{"formula": "Ga6AlInAs7Sb", "sg": "Cm", "xc": "hybrid DFT (HSE06)", "volume [Å³/atom]": 24.3}
{"formula": "Rb4IrO4", "sg": "C2/m", "case": "neutral Rb vacancy (6-fold site), 36-atom cell, from the pure elements", "xc": "DFT-LDA", "remark": "doubtful: it includes the strain energy of another functional's geometry", "defect formation energy [eV]": 2.18}
{"formula": "Rh", "sg": "Fm-3m", "case": "(001) surface, 13.2 Å film", "xc": "DFT (r2SCAN)", "theoretical band gap [eV]": 0.00, "measured": "bulk Rh (Fm-3m): band gap 0 eV (a metal, no gap)"}
{"formula": "CsAgCl2", "sg": "P4/nmm", "case": "(100) surface, 9.9 Å film", "xc": "PET-OMAD-S (machine-learned potential)", "surface energy [J/m2]": 0.17}
{"formula": "Al3 Rh12 Ti1", "sg": "Fmm2, #42", "xc": "DFT (r2SCAN)", "density [g/cm³]": 10.24, "mean distance to the nearest neighbour [Å]": 2.662, "lattice constant a [Å]": 8.749, "lattice constant b [Å]": 10.90, "lattice constant c [Å]": 9.275, "mean distance from Al to its 12 nearest neighbours [Å]": 2.693}
{"formula": "Co1 Ti3", "sg": "Cmcm, #63", "case": "neutral missing titanium atom (v_{Ti}) (14-fold site), 24-atom supercell", "xc": "GAM", "density of states within about 0.4 eV of the Fermi level [states/eV per atom]": 1.421}
{"formula": "Al6 Cu1", "sg": "I4/mmm, #139", "case": "silver replacing copper (Ag_{Cu}), substituted fraction x = 1/5", "xc": "DFT (PBEsol)", "density of states within about 0.4 eV of the Fermi level [states/eV per atom]": 0.345}
{"formula": "Co1 Nb1 Si2 Zr1", "sg": "I-4m2, #119", "case": "iron replacing cobalt (Fe_{Co}), substituted fraction x = 1/5", "xc": "DFT (PBEsol)", "density of states within about 0.4 eV of the Fermi level [states/eV per atom]": 0.819, "spin polarisation near the Fermi level [%]": 2.03, "net spin moment of the cell [μB]": 8.1, "largest spin moment on one atom [μB]": 1.774}